Task: estimate the LAK result for InAlPSb (P3m1).
Answer: electronic density of states near the Fermi level (within about 0.4 eV) 0.052 states/eV per atom

Q: What does DFT (PBEsol) give for CdNi₂O₄ (Fd-3m, No. 227)?
A: The calculated band gap is 0.00 eV.

Q: What does PW91 give for In2GaAlP4 (Amm2) (remark: doubtful: it includes the strain energy of another functional's geometry)?
A: The mixing energy relative to Ga₃AlP₄ and In₃AlP₄ in the Amm2 structure is 7.500 meV per atom.

Q: What does r²SCAN+D3(BJ) give for a sheet of CdSnS2 (R3m) (2 layers)?
A: The cleaving energy is 0.34 J m-2.

Task: estimate the DFT (PBE) result for the (100) surface of BaNbMnAs2 (I-4m2) (8.0 Å film).
Answer: magnetic moment per atom 0.36 μB per atom

Task: estimate the DFT (PBE) result for N replacing O in NiCO₃ (R-3c, No. 167) (16.7% N doping) (remark: not the ground state).
Answer: calculated largest gap near EF 1.736 eV and calculated electronic gap between occupied and empty levels 0.000 eV

Q: What does DFT-LDA give for a neutral Hf vacancy in HfTiVN3 (P3m1) (24-atom cell)?
A: The electronic density of states near the Fermi level (within about 0.4 eV) is 0.411 states/eV per atom.

Q: What does vdW-DF2 give for the (11-20) InGaAlN₃ surface (P3m1, No. 156) (6.5-Å-thick slab) (remark: doubtful: it includes the strain energy of another functional's geometry)?
A: The specific surface energy is 1.46 J m-2.

Task: estimate the rev-vdW-DF2 result for a 2D sheet of V₂MoReS₈.
Answer: work function φ 5.96 eV

Task: estimate the PBE0@PBE result for a sheet of orthorhombic GeS (Pnma) (4 layers).
Answer: ionization energy 5.57 eV
Experimentally, GeS (orthorhombic layered, Pnma) has an ionisation energy of 5.74 eV (XPS).

Task: estimate the vdW-DF-cx result for the (110) BPC₂ surface (P222₁, No. 17) (11.4-Å-thick slab).
Answer: ionization energy 5.09 eV

Q: What does r2SCAN meta-GGA give for Sc replacing Mo (next to 4 S and 2 Te) in ordered MoTe₀.₇₅S₁.₂₅ (Cm, No. 8) (25% Sc doping)?
A: The calculated electronic gap between occupied and empty levels is 0.000 eV.

Q: What does DFT (PBE) give for ordered Ga₀.₅Al₀.₅B₂As₃ (Cm, No. 8)?
A: The volumetric mass density is 4.837 g/cm3, the mean distance to the closest neighbouring atom is 2.159 Å, the length of lattice vector a is 13.60 Å, the lattice parameter b is 3.578 Å, the cell length c is 8.638 Å and the lattice angle β of the conventional cell is 105.6 degrees.

Task: estimate the PET-OMAD-S (machine-learned potential) result for the (001) ordered Si₀.₅Ge₀.₅ surface (Pmma, No. 51) (H-terminated 16.8 Å slab).
Answer: excess energy per unit surface area vs. the bulk and free H₂ molecules 0.584 J m-2

Q: What does DFT (PBEsol) give for Ta replacing Hf in a sheet of ordered Hf₀.₅Zr₀.₅S₂ (25% Ta doping)?
A: The calculated largest gap near EF is 0.903 eV and the calculated electronic gap between occupied and empty levels is 0.000 eV.

Q: What does DFT (PBEsol) give for monoclinic WP₂?
A: The closest atom–atom distance is 2.188 Å.

Task: estimate the r²SCAN+rVV10 result for InGaAl₁₀As₁₂ (Amm2, No. 38) (remark: doubtful: it includes the strain energy of another functional's geometry).
Answer: formation energy per atom -0.57 eV/atom

Q: What does LAK give for a neutral vanadium-site vacancy in VCoNiSi₃ (R3m, No. 160) (vs. pure elements, 24 atoms/cell) (remark: doubtful: it includes the strain energy of another functional's geometry)?
A: The energy of formation is 2.51 eV.

Task: estimate the DFT (PBE) result for the (11-20) NiCuAl surface (P3m1, No. 156) (4.0-Å-thick slab).
Answer: work function φ 4.39 eV

Q: What does DFT (PBEsol) give for ordered Co₂Si₀.₅Ge₀.₅ (Pmc2₁, No. 26)?
A: The magnetic moment per atom is 0.19 μB per atom.

Task: estimate the DFT-LDA result for Ge replacing P in ordered AlP₀.₅As₀.₅ (P-4m2, No. 115) (25% Ge doping).
Answer: calculated largest gap near EF 1.101 eV and calculated electronic gap between occupied and empty levels 0.000 eV

Q: What does DFT (PBE) give for the (111) L12 MnNi₃ surface (4.1-Å-thick slab)?
A: The specific surface energy is 1.99 J m-2.

Task: estimate the PBE0@PBE result for ordered HfGe₀.₅Si₀.₅O₄ (I-4, No. 82).
Answer: calculated largest gap near EF 7.138 eV and calculated electronic gap between occupied and empty levels 7.138 eV

Task: estimate the PBE0@PBE result for Li₂CN₂ (I4/mmm, No. 139).
Answer: calculated direct gap Eg,dir 5.572 eV